| Formula | Space group | Case | measured | Theory | Remark | ω_max(Γ) [cm⁻¹] |
|---|---|---|---|---|---|---|
| CuBi3O6 | P2/m | - | - | MACE-MPA-0 (machine-learned potential) | without LO-TO splitting | 525 |
| CrMn2Pt | Fm-3m, no. 225 | - | - | PBEsol | doubtful; without LO-TO splitting | 238 |
| Ca6SnSiO2 | P4/mmm, no. 123 | - | - | PBEsol | without LO-TO splitting | 366 |
| CrTiSiC3 | P3m1, no. 156 | - | - | PET-OMat-S (machine-learned potential) | without LO-TO splitting | 752 |
| PdPt3Si8 | Pm-3m | - | - | SevenNet-l3i5 (machine-learned potential) | without LO-TO splitting | 333 |
| C2Cl4N3P | Cmcm, no. 63 | - | - | HSE06+D3(BJ) | without LO-TO splitting | 1587 |
| Ti6RuPd | Pm-3, no. 200 | - | - | HSE06 | without LO-TO splitting | 312 |
| PuGa | R-3m, no. 166 | - | - | PBEsol | not the ground state; without LO-TO splitting | 179 |
| HgIn4As4S | R3m, no. 160 | - | - | PET-OMAD-S (machine-learned potential) | without LO-TO splitting | 299 |
| AgSc3As2Te2 | P-4m2 | - | - | PET-MAD-S 1.6 (machine-learned potential) | without LO-TO splitting | 283 |
| C3H20N4S10 | Fmm2, no. 42 | P = 1 GPa | - | rVV10 | without LO-TO splitting | 3070 |
| MgCoPd2B | P4/mmm, no. 123 | - | - | PBEsol | without LO-TO splitting | 612 |
| Au3PO4 | P-43m, no. 215 | - | - | PBEsol | without LO-TO splitting | 902 |
| LuFeSi | P-62m, no. 189 | - | - | r2SCAN | doubtful; without LO-TO splitting | 360 |
| C5H9NSe3S | P1, no. 1 | - | - | rVV10 | without LO-TO splitting | 3114 |
| dipotassium peroxide | P63/mmc, no. 194 | - | KO (Cmce): highest zone-centre phonon = 762 cm⁻¹ (powder, Raman) | PBEsol | without LO-TO splitting | 808 |
| Sn3SeTe2 | P-3m1, no. 164 | same cell size and shape as Pb3SeTe2 | - | r2SCAN | without LO-TO splitting | 127 |
| Zn3Sn3S4Se2 | C2/m, no. 12 | - | - | PET-MAD-S 1.6 (machine-learned potential) | without LO-TO splitting | 261 |
| Ti3Mo4 | I4/mmm, no. 139 | - | - | MACE-MPA-0 (machine-learned potential) | without LO-TO splitting | 241 |
| C4H12Br4CuN2 | C2/c, no. 15 | - | - | r²SCAN+D3(BJ) | without LO-TO splitting | 3280 |
| Ir4PdNi | Amm2, no. 38 | - | - | MACE-MPA-0 (machine-learned potential) | without LO-TO splitting | 190 |
| Zr2CoPtCu2Sn2 | P-4m2, no. 115 | - | - | HSE06 | without LO-TO splitting | 225 |
| Sn4TeS7 | P3m1 | -1.5% biaxial strain in the (0001) plane | - | MACE-MPA-0+D3(BJ) (machine-learned potential) | without LO-TO splitting | 321 |
| CdSnBi2 | Fm-3m | - | - | PBEsol | without LO-TO splitting | 85 |